First-principles data

fluorite-type cobalt disilicide
functional: LAK
lattice constant a: 5.350 Å
measured: a = 5.356 Å (CaF2 structure, 298 K)

lime (CaO)
functional: r²SCAN+D4
remark: without LO-TO splitting
top optical phonon: 288 cm⁻¹
measured: highest zone-centre phonon 311 cm⁻¹